CoNiSi₄ in #123, helium in an interstitial position by DFT-r2SCAN → binding energy (BE) of one additional He atom -1.88 eV, relaxation volume Ω_rel of an interstitial helium atom 3.7 Å3, net spin moment change of the simulation cell after inserting one helium atom 0.00 Bohr magnetons
GaTiSbO₆ in #102 by DFT-HSE06 → calculated band gap 3.4 eV
NiAs-type titanium monosulfide, carbon in an interstitial position by DFT-r2SCAN → binding energy (BE) of one additional C atom -2.88 eV, relaxation volume Ω_rel of an interstitial carbon atom 13.5 Å3, net spin moment change of the simulation cell after inserting one carbon atom 0.00 Bohr magnetons
chalcopyrite BeGeN₂ by an optimally tuned hybrid (PBE-based) → tuned short-range exact-exchange admixture 25.1 %, WF spread Ω for the orbital used to tune the hybrid 1.34 Å²
Cu11In9 in P2/m by RPBE (remark: relaxed again to a volume 8% larger than its try's) → COOH adsorption energy (RPBE) 0.00 eV
BaHfN₂ in #129 by G0W0 with spin-orbit coupling → calculated band gap 2.4 eV; vs experimental value: band gap = 2.17 eV (polycrystal, optical absorption edge)
Ta2W5 in R-3m by DFT-r2SCAN → atomic volume 16 Å3/atom
VIn₃₁P₃₂ in #215 by r²SCAN+rVV10 → formation energy per atom -0.3 eV per atom
MgV₂O₅ in #63 by DFT-HSE06 → calculated smallest valence-to-conduction band separation at the same k-point 3.88 eV, density 3.40 g/cm^3, energy relative to competing phases -3 meV/atom
TiNb₂C₃ in #12, dilute limit of Cl doping by DFT-r2SCAN → E_sol(Cl_C) 1.22 eV, solution energy of Cl on the C site at saturation 3.17 eV, volume change per Cl atom substituting for C 11.8 Å3
pyrochlore bismuth ruthenate by DFT-r2SCAN → shear elastic modulus 87 GPa, E 226 GPa
TiSnO₄ in #65 by DD-r²SCANH with spin-orbit coupling → lowest direct band-to-band transition energy minus band gap in DD-r2SCANH 0.00 eV